Computed values

Sc6SnPbS [P3m1]; AM05 (remark: doubtful: it includes the strain energy of another functional's geometry); energy of formation -0.72 eV/atom
4H-cadmium bromide, ultrathin sheet, 4-layer-thick film; mTASK; ionization energy 7.87 eV
K2HgCl4 [C2/m], (010)-oriented surface, 10.4 Å thin film; HSE06; surface energy 0.06 J/m2
InGa3Al2N6 [Pmm2]; PBEsol0; computed widest gap near the Fermi level 3.473 eV; computed gap between filled and empty levels 3.473 eV
tetragonal calcium titanate; HSEsol; computed band gap 3.74 eV; vs lab value: CaTiO3 (Pnma): band gap = 3.2 eV (powder, 295 K, UV-vis absorption)
LaAu10Ag2 [P-1], point defect Ni_Au (site 5 of 6), 1-in-20 replacement; HSE06; density of states within about 0.4 eV of the Fermi level 0.261 states/eV per atom
TaMoS4 [Pmma], ultrathin sheet, 2-layer-thick film; r2SCAN+D3(BJ); work function 6.14 eV
Cu2TiTe3, I substituting for Te (next to 3 Cu and 2 Ti) in a sheet, 5.56% I; r2SCAN+SOC (remark: doubtful); work function 4.28 eV
Ba2OHI, (100) surface slab, ~12 Å thick, indexed on the ordered crystal's axes, outermost Ba replaced by Sr; WC; ionization energy 4.68 eV
lithium, (0001) surface slab, thickness of about 15 Å, with substitution of the outermost Li by Mg; HSE12 (remark: doubtful); work function 3.89 eV
YAg6Al4 [P-6m2], point defect Zn_Ag (4-fold site), 1-in-18 replacement; PBEsol; density of states within about 0.4 eV of the Fermi level 0.303 states/eV per atom
Hf2Zr4Si3 [Amm2]; r²SCAN; bulk modulus 136 GPa
Pt5NiGeSi2 [Amm2], (010)-oriented surface, 5.8 Å thin film; HISS; computed band gap 0.00 eV
GeSi5 [R3], neutral point defect Vac_Ge (site 2 of 2), 48-atom simulation cell, Si-rich chemical potentials; HSE06 (remark: doubtful: it includes the strain energy of another functional's geometry); defect formation energy 4.43 eV
MoFeRhNi [I-4m2]; PET-OMat-S (machine-learned potential); energy of formation -0.09 eV/atom
zinc-blende gallium antimonide [F-43m], point defect C_Ga, 1-in-16 replacement; PBEsol; substitution energy 3.95 eV